According to DFT (r2SCAN), OsCa4N4 (P-1, triclinic) has a B_0 of 99 GPa.
According to DFT (r2SCAN), Ti11O18 (P1) has a B_0 of 206 GPa.
At the r2SCAN+rVV10 level, AcHgBi2 (P4/nmm) shows a B_0 of 54 GPa.
At the DFT (r2SCAN) level, AlSr3SbO7 (I4mm, tetragonal) shows a B_0 of 121 GPa.
According to r2SCAN+rVV10, Zn3Ni2Ca (P6/mmm, hexagonal) has a B_0 of 102 GPa.
According to r2SCAN+rVV10, Au2Pd (C2/m, monoclinic) has a B_0 of 177 GPa.
According to r2SCAN+rVV10, LiRhAl2 (Fm-3m) has a B_0 of 132 GPa.
According to r2SCAN+rVV10, In24CoAs7Te24 (P1, triclinic) has a B_0 of 32 GPa.
At the DFT (r2SCAN) level, YZr2Sn (P4/mmm) shows a B_0 of 78 GPa.
At the DFT (r2SCAN) level, CoScSi (P4/nmm, tetragonal) shows a B_0 of 122 GPa.
According to DFT (r2SCAN), Bi8NiAl7(BO3)16 (C2) has a B_0 of 29 GPa.
At the r2SCAN+U level, V2Cd2RaO8 (I4_1/acd, tetragonal) shows a B_0 of 81 GPa.
At the r2SCAN+rVV10 level, K2PtCl6-type rubidium hexachlorotitanate shows a B_0 of 19 GPa.
According to DFT (PBEsol), Ga5Ni2Y (Immm, orthorhombic) has a B_0 of 109 GPa.
According to DFT (r2SCAN), Pd4Ni (I4/mmm, tetragonal) has a B_0 of 184 GPa.
According to r2SCAN+rVV10, Nb2MoO6 (P21/c) has a B_0 of 251 GPa.
According to DFT (r2SCAN), silicon arsenide (P6_3/mmc, hexagonal) has a B_0 of 29 GPa.
According to DFT (r2SCAN), Y4S3 (Cmmm, orthorhombic) has a B_0 of 84 GPa.
At the DFT (r2SCAN) level, Sn7CdAg24 (Imm2, orthorhombic) shows a B_0 of 90 GPa.
According to DFT (r2SCAN), IrSc3O7 (Pm, monoclinic) has a B_0 of 171 GPa.
At the DFT (r2SCAN) level, DyCu4Al8 (I4/mmm) shows a B_0 of 115 GPa.
According to r2SCAN+rVV10, PdCa3Sb2 (Pnma, orthorhombic) has a B_0 of 48 GPa.
At the r2SCAN+rVV10 level, Cd2Mg2TeSe3 (C2, monoclinic) shows a B_0 of 49 GPa.
At the r2SCAN+U level, NiCeTeO6 (P4_2nm, tetragonal) shows a B_0 of 155 GPa.
At the r2SCAN+rVV10 level, GaInMgS4 (P4_122, tetragonal) shows a B_0 of 83 GPa.
At the r2SCAN+rVV10 level, Bi5Ca8Te (I-4, tetragonal) shows a B_0 of 39 GPa.
According to r2SCAN+rVV10, AgPS3 (C2/m) has a B_0 of 27 GPa.
According to DFT (r2SCAN), BiAc2Te (Pmmn, orthorhombic) has a B_0 of 51 GPa.
According to DFT (r2SCAN), Sr2Pd (Pnma) has a B_0 of 30 GPa.
At the DFT (r2SCAN) level, Ta2N3 (Ia-3, cubic) shows a B_0 of 288 GPa. When Ta2N3 (Pnma) is measured, the bulk modulus is 319 GPa (powder, experimental bulk modulus from cited work).
At the r2SCAN+rVV10 level, Al2SiTe (P-4m2, tetragonal) shows a B_0 of 60 GPa.
According to DFT (r2SCAN), Y4SbTe3 (Cmmm, orthorhombic) has a B_0 of 64 GPa.